Cu3MgGeTc3O12 (space group R3, rhombohedral) / r2SCAN+U / cell volume per atom 10 A^3/atom
Ag3NiNbO5 (space group P2/c) / r2SCAN+U / cell volume per atom 14 A^3/atom
SnCoO4 (space group P2/m, monoclinic) / r2SCAN+U+rVV10 / cell volume per atom 11 A^3/atom
Cu2GdO4 (space group C2/c, monoclinic) / r2SCAN+U / cell volume per atom 11 A^3/atom
CuNbO5C (space group P1, triclinic) / r2SCAN+rVV10 / cell volume per atom 14 A^3/atom
MoMnSb2 (space group Cm) / r2SCAN+rVV10 / cell volume per atom 22 A^3/atom
LaSr2O3 (space group P6_3/mmc, hexagonal) / r2SCAN / cell volume per atom 17 A^3/atom
Co4ZrHfSi2 (space group P2_1/m, monoclinic), spin polarization neglected / r2SCAN / cell volume per atom 13 A^3/atom
Mn2CoO5 (space group Cmcm, orthorhombic) / r2SCAN+U / cell volume per atom 11 A^3/atom
Ag3Mg3Sc4 (space group P4/mmm, tetragonal) / r2SCAN / cell volume per atom 21 A^3/atom
CaPd5 (space group P6/mmm) / r2SCAN / cell volume per atom 18 A^3/atom; vs experiment: volume = 16.15 Å³/atom (diffraction)
BiRuO4 (space group C2/c) / HSE06 / cell volume per atom 12 A^3/atom
Hf3V2O8 (space group P2/c) / HSE06 / cell volume per atom 12 A^3/atom
Rb7InGe8Te12 (space group R3) / r2SCAN+rVV10 / cell volume per atom 36 A^3/atom
Sn2O (space group P4/nmm, tetragonal) / r2SCAN+rVV10 / cell volume per atom 21 A^3/atom
VN2O7 (space group P-1, triclinic) / r2SCAN+U+rVV10 / cell volume per atom 15 A^3/atom